NiTaO$_4$ (#109) / r2SCAN meta-GGA / formation energy -2.2 eV/atom
AlAsO4 (P3121) / r2SCAN meta-GGA / formation energy -2.2 eV/atom; vs experiment: formation enthalpy -1431.1 kJ/mol, or -2.4721 eV/atom (298.15 K)
LaMg$_6$Ge$_2$ (#123) / r2SCAN meta-GGA / formation energy -0.3 eV/atom
Zr$_2$CuAl$_5$ (#55) / r2SCAN meta-GGA / formation energy -0.5 eV/atom
Li$_2$AuSn (#216) / r2SCAN meta-GGA / formation energy -0.5 eV/atom
CaLa5S8 (I-4) / r2SCAN meta-GGA / formation energy -2.5 eV/atom
Nb$_6$SnSb (#200) / r2SCAN meta-GGA / formation energy -0.3 eV/atom
ilmenite-type CuVO3 (R-3) / r2SCAN meta-GGA / formation energy -1.9 eV/atom
Ti$_5$Si$_4$ (#62) / r2SCAN meta-GGA / formation energy -0.8 eV/atom; vs experiment: Ti5Si4 (P41212): formation enthalpy -707 kJ/mol (direct reaction calorimetry)
ErYAl$_2$O$_6$ (#26) / r2SCAN meta-GGA / formation energy -3.7 eV/atom
wolframite indium tantalate / r2SCAN meta-GGA / formation energy -2.6 eV/atom
Ba$_3$Zr$_2$O$_7$ (#139) / r2SCAN meta-GGA / formation energy -3.5 eV/atom
MgNi$_4$Ga$_3$ (#166) / DFT (PBEsol) / formation energy -0.4 eV/atom
Rh7Ir2 (P-31m) / r2SCAN meta-GGA / formation energy 0.0 eV/atom
Hf2CN (P4/mmm) / r2SCAN meta-GGA / formation energy -1.6 eV/atom
Cu$_3$ScO$_6$ (#65) / r2SCAN meta-GGA / formation energy -1.4 eV/atom